DFT results

Formula  Space group  System  experiment  Method  Remark  Result
tetragonal SrZn2GeP  I4mm  -  -  HSE  -  D(E) averaged from about 0.2 eV below to about 0.2 eV above E_F 0.142 states/eV per atom
tetragonal zinc aluminum selenide  I-4  -  band gap = 3.52 eV (13 K, optical energy gap)  HSE  -  calculated smallest direct gap 3.316 eV
tetragonal Mg3IrAu2  P4/mmm  -  -  LDA  doubtful: it includes the strain energy of another functional's geometry  enthalpy of formation -0.51 eV atom⁻¹
rhombohedral TaNb3C3  R3m  -  -  MACE-MPA-0 (machine-learned potential)  -  modulus of rigidity (Hill average) 73.88 GPa; VRH Young's modulus 203.8 GPa; stiffness matrix element C11 484.0 GPa; stiffness matrix element C12 195.6 GPa; stiffness matrix element C13 190.0 GPa; stiffness matrix element C33 417.7 GPa
monoclinic In3GaAlP5  Cm  -  -  TM  -  enthalpy of formation -0.27 eV atom⁻¹
tetragonal HfAu4  I4/m  -  -  GGA-PBEsol  without LO-TO splitting  maximum zone-center phonon frequency (no LO-TO splitting) 141 cm^-1
tetragonal NaMnSb  P4/nmm  -  -  GGA-PBEsol  not the ground state  net magnetization 1.37 μB per atom
PbMgSnS3  Imm2  -  -  r²SCAN  -  lowest zone-centre optic mode frequency (negative when imaginary) -94.75 cm^-1
orthorhombic CdSn3O4  Amm2  +1% (001) biaxial strain  -  HSE06+D3(BJ)  without LO-TO splitting  maximum zone-center phonon frequency (no LO-TO splitting) 532 cm^-1
rhombohedral MgHg4S3Te2  R3m  -  -  HSE  -  enthalpy of formation -0.37 eV atom⁻¹
tetragonal Ba2Sr4ZrO8  I4/mmm  -  -  rigid-ion Morse (force field)  -  bulk elastic modulus 64 GPa
orthorhombic Ti4CN3  Pmmm  -  -  HSE  -  bulk elastic modulus 304 GPa
orthorhombic Y2Pt2Sn  Immm  -  -  AM05  -  cell volume per atom 21.4 Å^3/atom
CsNaZrF6  P312  -  -  GGA-PBEsol  -  bulk elastic modulus 19 GPa
monoclinic PbZn3S2Se2  Pm  -  -  HISS  -  calculated smallest direct gap 3.023 eV; hole effective mass m_h* harmonically averaged over directions 0.656 m0
trigonal Hf3PtS3Se5  P3m1  -  -  HISS+SOC  -  calculated electronic band gap 0.82 eV
tetragonal Zr8Pt2AgAu  I4/mmm  -  -  GGA-PBEsol  -  lowest zone-centre optic mode frequency (negative when imaginary) 41.72 cm^-1
tetragonal HfTa2Mo  P4/mmm  -  -  GGA-PBEsol  -  D(E) averaged from about 0.2 eV below to about 0.2 eV above E_F 1.249 states/eV per atom; average v_F 4.106 10⁵ m/s; modulus of rigidity (Hill average) 40.87 GPa; VRH Young's modulus 113.9 GPa; stiffness matrix element C11 293.7 GPa; stiffness matrix element C12 126.0 GPa
rhombohedral ScInGa2N4  R-3m  +2.4% (0001) biaxial strain  -  HSE  doubtful: the step to a band edge, which was taken from another method's bands, may not hold here  calculated electronic band gap 2.46 eV
hexagonal Au5Ag  P-62m  -  -  r²SCAN  -  bulk resistivity at room temperature 3.8 μΩ cm
trigonal Ga3Al3TeSe2S3  P31m  +2% biaxial strain parallel to (0001), zero out-of-plane strain  -  PET-OMat-S+D3(BJ) (machine-learned potential)  -  E_strained − E_unstrained 7.228 meV/atom; ⟨σ_∥⟩ (tension positive) 2.285 GPa
L12 Ni3Mn  Pm-3m  -  saturation moment per atom = 1.1 μB (Cu3Au(L1_2) type, ordered, extrapolated to 0 K, highest reported value)  HSE  -  net magnetization 1.47 μB per atom
tetragonal CaAuPtGe2  I-4m2  -  -  HSE  doubtful: it includes the strain energy of another functional's geometry  enthalpy of formation -0.60 eV atom⁻¹
orthorhombic zinc silicon nitride  Pna2_1  applied [001]–[100] shear of +1.8%  -  DSH  doubtful: differences from other cells or methods may come from unequal k-meshes, smearings or other settings  calculated electronic band gap 5.53 eV
cubic CoPdSi  F-43m  -  -  PET-OMat-S (machine-learned potential)  -  cell volume per atom 13.9 Å^3/atom
orthorhombic In3AlAs4  Pmm2  -  -  GGA-PBEsol  without LO-TO splitting  maximum zone-center phonon frequency (no LO-TO splitting) 339 cm^-1
tetragonal cupric phosphide  P-4m2  -  -  BEEF-vdW  -  cell volume per atom 14.3 Å^3/atom
orthorhombic HfZrCoNi  Amm2  -  -  HSE12s  -  cell volume per atom 16.0 Å^3/atom
Sb2Te5  Fdd2  -  -  GGA-PBEsol  -  hole effective mass m_h* harmonically averaged over directions 0.322 m0
hexagonal CSi3  P-6m2  -  -  LDA  -  cell volume per atom 14.2 Å^3/atom
monoclinic Ba3SrAsSbBr2  Pm  -  -  PET-MAD-S 1.6 (machine-learned potential)  -  S-wave velocity of the polycrystalline material 1.850 km s⁻¹; elastic Debye temperature θ_D 179.4 K
SrCaPt3Cu  R3m  -  -  LDA  -  cell volume per atom 17.9 Å^3/atom